We ran PBEsol+D3(BJ) on ordered GaSe0.625S0.375 [P3m1] (+2% (0001) biaxial strain) and found that its atomic volume is 22.8 A^3/atom.

We ran r²SCAN on La3Cu4Ge4 [I-43m] and found that its atomic volume is 20.2 A^3/atom.

When LaPdCuLi [R3m] is calculated with PBEsol, the atomic volume is 19.4 A^3/atom.

We ran PBEsol on TaNbMn [Imma] (spins ferromagnetic) and found that its atomic volume is 15.5 A^3/atom.

We ran r²SCAN on PtAg3 [I4/mmm] and found that its atomic volume is 16.6 A^3/atom.

When Cs4CdSc2Cl12 [R-3m] is calculated with PBEsol, the atomic volume is 28.8 A^3/atom.

When KMnVF6 [P312] is calculated with CHGNet 0.3.0 (machine-learned potential), the atomic volume is 16.9 A^3/atom.

When Sn2Pb3Si3 [Amm2] is calculated with PBEsol, the atomic volume is 30.9 A^3/atom.

When Ta5W3 [R32] (uniaxial strain ε = -1% along [0001]) is calculated with EAM (force field), the atomic volume is 17.4 A^3/atom.

When InNbPt2 [P4/mmm] is calculated with TPSS, the atomic volume is 17.0 A^3/atom.

When IrPtNi4Al6 [I4mm] is calculated with optB88-vdW, the atomic volume is 12.9 A^3/atom.

When Ti3Ru3IrPt2Sn3 [Imm2] (uniaxial strain ε = +0.75% along [100]) is calculated with r²SCAN, the atomic volume is 15.8 A^3/atom.

When CH7N7O4 [Pc] is calculated with HSE06+D3, the atomic volume is 9.1 A^3/atom. Measurements on CH7N7O4 (Pc) find a volume of 9.59 Å³/atom (293 K, diffraction).

We ran LDA on Pb3SiO [Pm-3m] and found that its atomic volume is 23.0 A^3/atom.

We ran r²SCAN on TaAl [Pm-3m] and found that its atomic volume is 16.5 A^3/atom.

We ran rev-vdW-DF2 on GeCl3 [R-3] (under 2 GPa pressure) and found that its atomic volume is 25.8 A^3/atom.

When MgMnSe2 [P4/mmm] (under 10 GPa pressure) is calculated with r²SCAN (remark: not the ground state), the atomic volume is 18.2 A^3/atom.

We ran vdW-DF2 on Sn2Pb5Si [Pmm2] and found that its atomic volume is 43.6 A^3/atom.

We ran PBEsol on Fe3CoPtNi [P4mm] and found that its atomic volume is 11.9 A^3/atom.

We ran PBEsol on ordered ScAs0.5Sb0.5 [Imma] and found that its atomic volume is 22.2 A^3/atom.

We ran PET-OMat-S (machine-learned potential) on LiGe2P3 [Imm2] and found that its atomic volume is 20.8 A^3/atom.

We ran r2SCAN+D3(BJ)-ATM on Hf3AuN [Pm-3m] (+1% (110) biaxial strain) and found that its atomic volume is 16.9 A^3/atom.

We ran r²SCAN on Cs2HgSnS4 [C2] and found that its atomic volume is 32.9 A^3/atom.

When NbAg3Zn2 [P4/mmm] is calculated with PBEsol, the atomic volume is 15.7 A^3/atom.

We ran HSE06 on HfIrFeB2 [I-4m2] and found that its atomic volume is 11.3 A^3/atom.

We ran PBEsol on CaCu4In [F-43m] (under 6 GPa pressure) and found that its atomic volume is 14.5 A^3/atom.

When Cu2AgSb [P4/mmm] is calculated with PBEsol, the atomic volume is 15.7 A^3/atom.

When NbCo6Ti5 [Cmmm] (under 8 GPa pressure) is calculated with r²SCAN, the atomic volume is 13.0 A^3/atom.

When ordered Cd0.75Hg0.25S0.25Se0.75 [Pm] is calculated with LDA, the atomic volume is 27.1 A^3/atom.

When ordered ZnGe0.5Si0.5As2 [P1] is calculated with r²SCAN, the atomic volume is 22.2 A^3/atom.

When CdS [P3121] is calculated with r²SCAN (remark: doubtful), the atomic volume is 22.4 A^3/atom. In experiments on CdS (F-43m), the volume is 24.81 Å³/atom (diffraction).

We ran r²SCAN on Sc4TaCd5 [P4/mmm] and found that its atomic volume is 21.0 A^3/atom.